Crystal & Space group & Case & Method & Remark & Result & experiment \\
\hline
Ba₂O₈Zr₃ & C2/m & point defect Lu_Zr (site 1 of 2), 1 in 6 & r2SCAN & - & calculated widest gap in the density of states around EF 4.222 eV; calculated highest occupied to lowest unoccupied eigenvalue gap 0.000 eV & - \\
6H-zinc sulfide & P6₃mc & point defect Hg_Zn (site 1 of 3), 1 in 24 & PBEsol+D3 & - & calculated widest gap in the density of states around EF 1.798 eV; calculated highest occupied to lowest unoccupied eigenvalue gap 1.798 eV & undoped ZnS (6H, P63mc): band gap 3.84 eV \\
BaBiCuTe₃ & P-1 & point defect Pb_Bi, 1 in 6 & PBEsol & - & calculated widest gap in the density of states around EF 0.754 eV; calculated highest occupied to lowest unoccupied eigenvalue gap 0.000 eV & - \\
GaSSe & P1 & point defect V_Se[0] (2-fold site), 36-atom cell & HSE06 & - & calculated widest gap in the density of states around EF 1.564 eV; calculated highest occupied to lowest unoccupied eigenvalue gap 1.564 eV & - \\
AgCd₃PS₆ & Cc & - & r²SCAN0 & - & calculated widest gap in the density of states around EF 3.530 eV; calculated highest occupied to lowest unoccupied eigenvalue gap 3.530 eV & - \\
BaO₆Sc₂Sr₂ & I4/mmm & point defect Ca_Sr, 1 in 6 & HISS & - & calculated widest gap in the density of states around EF 3.956 eV; calculated highest occupied to lowest unoccupied eigenvalue gap 3.956 eV & - \\
O₄V₂Zn & R3m & neutral vanadium antisite on the Zn site (6-fold site), 28-atom cell & r2SCAN & - & calculated widest gap in the density of states around EF 0.456 eV & - \\
MgO₈Sn₂Zn₃ & C2/m & - & HSE06 & - & calculated widest gap in the density of states around EF 3.062 eV; calculated highest occupied to lowest unoccupied eigenvalue gap 3.062 eV & - \\
Ir₂P₂Sr & P3₂ & point defect Fe_Ir (site 1 of 2), 1 in 18 & M06-SX & doubtful & calculated widest gap in the density of states around EF 0.699 eV; calculated highest occupied to lowest unoccupied eigenvalue gap 0.699 eV & - \\
AuC₁₆Si₁₅ & Cm & - & N12 & - & calculated widest gap in the density of states around EF 1.536 eV; calculated highest occupied to lowest unoccupied eigenvalue gap 0.000 eV & - \\
GaIn₄N₅ & R3m & point defect V_N[0] (site 1 of 5), 30-atom cell & HSE06 & doubtful: the k-mesh, or the interpolation on it, may be too coarse & calculated widest gap in the density of states around EF 1.069 eV; net spin magnetization integrated over the cell 0.500 Bohr magnetons & Ga0.2In0.8N (alloy, P63mc): band gap 0.98 eV (film, 10 K, photoluminescence) \\
ClF₂K & R-3m & - & DD-r²SCANH & - & calculated widest gap in the density of states around EF 8.627 eV; calculated highest occupied to lowest unoccupied eigenvalue gap 8.627 eV & - \\